Simulation summary

wurtzite MgTe by DD-r2SCANH -> calculated width of the largest electronic gap close to E_F 4.162 eV, calculated occupied-unoccupied gap 4.162 eV [measured: band gap 3.49 eV (β, wurtzite, direct)]
KH3Cu2P2O8F2 in #12, neutral oxygen vacancy (V_O) (site 2 of 3), 36-atom simulation cell by DFT-HSE06 (remark: doubtful) -> calculated width of the largest electronic gap close to E_F 2.592 eV
MnZnSiO5 in #2 by DFT-HSE06 (remark: not the ground state) -> calculated width of the largest electronic gap close to E_F 3.036 eV, calculated occupied-unoccupied gap 3.036 eV, max. atomic spin moment m_s 2.757 Bohr magnetons
InPO4 in I41/amd, Sn substituting for In, 1 in 6 by DD-RSH-CAM -> calculated width of the largest electronic gap close to E_F 3.649 eV, calculated occupied-unoccupied gap 0.000 eV [measured: undoped InPO4 (Cmcm): band gap 3.8 eV]
TaNbO5 in C2, neutral Nb vacancy, 28-atom cell by N12-SX -> calculated width of the largest electronic gap close to E_F 3.265 eV, calculated occupied-unoccupied gap 3.265 eV, net spin magnetisation per cell 1 Bohr magnetons, max. atomic spin moment m_s 0.466 Bohr magnetons
Ga2S2Te in #109 by GW (G₀W₀@r2SCAN) -> calculated width of the largest electronic gap close to E_F 3.512 eV, calculated occupied-unoccupied gap 3.512 eV
Ga6P2AsSb3 in P1 by ωB97X -> calculated width of the largest electronic gap close to E_F 4.971 eV, calculated occupied-unoccupied gap 4.971 eV
MnTiO4 in #14, phosphorus at the oxygen position (P_O) (next to 1 Mn and 2 Ti), 1/24 substitution by r2SCAN+rVV10 -> calculated width of the largest electronic gap close to E_F 0.545 eV, calculated occupied-unoccupied gap 0.545 eV
double perovskite Sr2AlTaO6 in Fm-3m, Sb substituting for Al, 1 in 4 by RS-DDH -> calculated width of the largest electronic gap close to E_F 3.357 eV, calculated occupied-unoccupied gap 3.357 eV
Al3In4P6As in #160, tin at the indium position (Sn_In) (site 1 of 4), 1/12 substitution by DFT-HSE06 -> calculated width of the largest electronic gap close to E_F 1.366 eV, calculated occupied-unoccupied gap 0.000 eV
MoO3-II in #11, silicon at the molybdenum position (Si_Mo), 1/8 substitution by DFT-HSE06 -> calculated width of the largest electronic gap close to E_F 2.274 eV, calculated occupied-unoccupied gap 2.274 eV, net spin magnetisation per cell 2 Bohr magnetons, max. atomic spin moment m_s 1.100 Bohr magnetons [measured: undoped MoO3 (orthorhombic alpha-MoO3, Pnma): band gap 3.2 eV]
enargite-type Cu3PSe4 by PBE0 -> calculated width of the largest electronic gap close to E_F 1.972 eV, calculated occupied-unoccupied gap 1.972 eV [measured: band gap 1.4 eV (powder, 295 K, diffuse reflectance)]
beta-Ge3N4 by DSH -> calculated width of the largest electronic gap close to E_F 4.616 eV, calculated occupied-unoccupied gap 4.616 eV
AlGa3In3As7 in #8, zinc at the gallium position (Zn_Ga) (site 2 of 3), 1/9 substitution by DFT-HSE06 -> calculated width of the largest electronic gap close to E_F 0.901 eV, calculated occupied-unoccupied gap 0.000 eV
Zn3CdS3Se in #156, neutral selenium vacancy (V_Se), 32-atom simulation cell by PBE0@PBE -> calculated width of the largest electronic gap close to E_F 3.070 eV, calculated occupied-unoccupied gap 3.070 eV
Ag2ZnSiO4 in Pc by B1WC -> calculated width of the largest electronic gap close to E_F 1.986 eV, calculated occupied-unoccupied gap 1.986 eV
GaIn2P3 in #31, germanium at the gallium position (Ge_Ga), 1/4 substitution by r2SCAN+D3(BJ)-ATM -> calculated width of the largest electronic gap close to E_F 0.752 eV, calculated occupied-unoccupied gap 0.000 eV
GaYO3 in #15, neutral gallium-on-yttrium antisite (Ga_Y) (site 1 of 2), 40-atom simulation cell by GW (G₀W₀@HSE06) -> calculated width of the largest electronic gap close to E_F 5.427 eV, calculated occupied-unoccupied gap 5.427 eV
Pb7S5SeTe in #8, neutral sulfur vacancy (V_S) (site 3 of 5), 42-atom simulation cell by DFT-HSE06 -> calculated width of the largest electronic gap close to E_F 0.702 eV, calculated occupied-unoccupied gap 0.702 eV
GeBiTe3 in P-31m by DFT (LDA) -> calculated width of the largest electronic gap close to E_F 0.292 eV, calculated occupied-unoccupied gap 0.292 eV
LiScTi2O6 in R3 by DFT-r2SCAN -> calculated width of the largest electronic gap close to E_F 3.715 eV, calculated occupied-unoccupied gap 3.715 eV
Mo4SSeTe6 in #8, neutral selenium-on-tellurium antisite (Se_Te) (site 3 of 6), 24-atom simulation cell by DFT (LDA) -> calculated width of the largest electronic gap close to E_F 0.340 eV, calculated occupied-unoccupied gap 0.340 eV
RhBiBr6, neutral bismuth vacancy (V_Bi) in a sheet, 32-atom simulation cell by HSE03 -> calculated width of the largest electronic gap close to E_F 1.794 eV, calculated occupied-unoccupied gap 0.450 eV, net spin magnetisation per cell 3 Bohr magnetons, max. atomic spin moment m_s 0.294 Bohr magnetons
CuBaSi2P3 in #11 by DFT-r2SCAN -> calculated width of the largest electronic gap close to E_F 0.769 eV, calculated occupied-unoccupied gap 0.769 eV